| Formula | Space group | System | Method | Remark | Result | experimental value |
|---|---|---|---|---|---|---|
| Rb2TeO2F4(101) slab | I4/m | slab thickness = 15.3 Å | HSE06 | - | mean distance to the nearest neighbour 2.112 Å; distance between the film's outermost nuclei 13.37 Å; shortest distance between two atoms 1.797 Å | - |
| Ta-Mo compound TaMo8 | I4/mmm | (100) face, slab thickness = 9.4 Å | PBEsol | - | theoretical band gap 0.00 eV | - |
| scandium silver vanadium oxide ScAgV2O7 | C2 | neutral oxygen vacancy (site 3 of 4), supercell of 33 atoms | AM05+U | - | net spin moment of the cell 2 μB; largest spin moment on one atom 0.959 μB | - |
| lanthanum nickel antimonide La4Ni3Sb8 | P-4m2 | neutral antimony vacancy (site 3 of 4), supercell of 30 atoms | HSEsol | - | density of states within about 0.4 eV of the Fermi level 0.479 states/eV per atom | - |
| scandium aluminum oxide Sc3AlO | Pm-3m | zinc atom occupying an aluminum lattice site, 1 of 8 replaced | BEEF-vdW | doubtful: it includes the strain energy of another functional's geometry | substitution energy 0.21 eV | - |
| A15 Mo3Si | Pm-3n | Sr substituting for Mo, 1 in 24 | PET-OMat-S (machine-learned potential) | - | substitution energy 5.34 eV | - |
| cesium sodium telluride Cs3Na5Te8 | Cm | - | PET-OMat-S+D3(BJ) (machine-learned potential) | - | formation energy -0.71 eV per atom | - |
| barium aluminum nitride Ba3AlN3 | P6_3/m | - | PBEsol | - | volume 22.3 Å³ per atom | - |
| scandium gallium nitride ScGa2N3 | Cmc2_1 | (010) face, slab thickness = 8.6 Å | HSE06 | - | surface energy 1.65 J/m² | - |
| Ba-Pd-Mn-Ga compound BaPdMnGa | Cm | - | PBEsol | - | volume 23.5 Å³ per atom | - |
| FeGeOSe | Pca2_1 | 2D form, 1-layer | r²SCAN | not the ground state; doubtful: it includes the strain energy of another functional's geometry | formation energy -0.65 eV per atom | - |
| copper indium sulfide CuInS2 | Pnma | - | r2SCAN+D3(BJ) | doubtful: it includes the strain energy of another functional's geometry | formation energy -0.63 eV per atom | CuInS2 (I-42d): formation enthalpy -221.7 kJ/mol |